First-principles data

1. monoclinic Fe2MoO6 [P2/c]: r2SCAN+U atomic volume 12.6 A^3/atom
2. triclinic NaMoRe2O6 [P-1]: r2SCAN atomic volume 12.7 A^3/atom
3. rhombohedral Mg2Cr5C3 [R3m]: r2SCAN atomic volume 12.5 A^3/atom
4. trigonal FeSc2TaS6 [P3m1]: r2SCAN+rVV10 atomic volume 20.2 A^3/atom
5. tetragonal K5Ba4Ru2Nb8O30 [P4/m]: r2SCAN atomic volume 13.2 A^3/atom
6. monoclinic AuGa3O6 [P2_1/m]: r2SCAN atomic volume 11.6 A^3/atom
7. triclinic YC3N5 [P-1]: r2SCAN+rVV10 atomic volume 10.0 A^3/atom
8. LiZn2GaSe4 [I-42m]: r2SCAN+rVV10 atomic volume 22.6 A^3/atom
9. monoclinic Y2O2(O2) [C2/m]: r2SCANh atomic volume 12.4 A^3/atom; vs measured: Y2O2(O2) (P21/c): volume 17.16 Å³/atom (diffraction)
10. tetragonal Al4As2Se3 [I4_1/amd]: r2SCAN+rVV10 atomic volume 24.1 A^3/atom
11. monoclinic Ba5SrNd2Fe4O15 [Cc]: r2SCAN+U+rVV10 atomic volume 15.4 A^3/atom
12. triclinic Y2TiAl [P1]: r2SCAN atomic volume 24.4 A^3/atom
13. orthorhombic CaZrAs [Cmme]: r2SCAN atomic volume 25.1 A^3/atom
14. InTiO3 [P21/c]: r2SCAN+U atomic volume 14.1 A^3/atom
15. monoclinic Zn2ZrO4 [Pc]: r2SCAN+rVV10 atomic volume 11.5 A^3/atom
16. triclinic CsSrSi2NH6F22 [P1]: r2SCAN atomic volume 13.2 A^3/atom